Within GGA-PBE, Al2AsSb [R3m] is found to have an electron effective mass of 0.09 electron masses.
CsH2SbO4 [P21, no. 4] (biaxially strained by -2.25% in the (001) plane, cell otherwise fixed) was studied in mBJ, where its electron effective mass equals 0.98 electron masses.
Sc3GaN4 [R-3m] was studied in PBE0, where its calculated smallest direct gap equals 3.467 eV.
B2 ruthenium aluminide [Pm-3m, no. 221] (P = 3 GPa) was studied in PET-MAD-S 1.6 (machine-learned potential), where its volume equals 13.0 Å³ per atom. Experimentally, RuAl (Pm-3m) at ambient pressure has a volume of 13.39 Å³/atom (diffraction).
Within GGA-PBEsol, ZrNbN2 [P4/mmm, no. 123] (biaxially strained by +1% in the (001) plane, cell otherwise fixed) is found to have a mean distance to the nearest neighbour of 2.232 Å, a shortest distance from Zr to its first shell of neighbours of 2.232 Å and a longest distance from Zr to its first shell of neighbours of 2.254 Å.
CuPt-ordered GaP0.5As0.5 was studied in GGA-PBEsol (remark: without LO-TO splitting), where its highest zone-center phonon equals 350 cm⁻¹.
Within r2SCAN meta-GGA, Ta2NbCo9 [P-3m1, no. 164] is found to have a density of states within about 0.4 eV of the Fermi level of 0.837 states/eV per atom.
ordered Sn0.0625Si0.4375Ge0.5 [Cm, no. 8] was studied in r2SCAN meta-GGA (remark: doubtful: it includes the strain energy of another functional's geometry), where its formation energy equals 0.04 eV per atom.
Within GGA-PBE, SnSi4C [Cm, no. 8] ((010) in-plane biaxial strain of -2.25%) is found to have a volume of 19.4 Å³ per atom.
NbN [P63/mmc] (on the lattice of HfN) was studied in GGA-PBEsol, where its lowest optical phonon at the zone centre (negative if imaginary) equals 115.5 cm⁻¹.
TaSiCSn [P3m1] was studied in DFT-LDA, where its volume equals 16.0 Å³ per atom.
tin(II) telluride (SnTe) [Pnma, no. 62] was studied in LDA (VWN), where its density of states within about 0.2 eV of the Fermi level equals 0.026 states/eV per atom.
Within GGA-PBEsol, BaAu5 [P6/mmm, no. 191] (+1.5% [1-100] uniaxial strain) is found to have an energy relative to the unstrained cell of 0.302 meV/atom and a uniaxial stress, positive in tension of 0.471 GPa.
HfTaVSi6 [P2, no. 3] was studied in PBE+rVV10L, where its density of states within about 0.2 eV of the Fermi level equals 0.268 states/eV per atom.
Within PBE+D3, ordered Sn0.5Ge0.5C7 [P-4m2, no. 115] (P = 16 GPa) is found to have a calculated band gap of 1.69 eV.
Within PET-OMat-S (machine-learned potential), rhombohedral BiAlO3 [R3c, no. 161] is found to have a lowest optical phonon at the zone centre (negative if imaginary) of 79.62 cm⁻¹.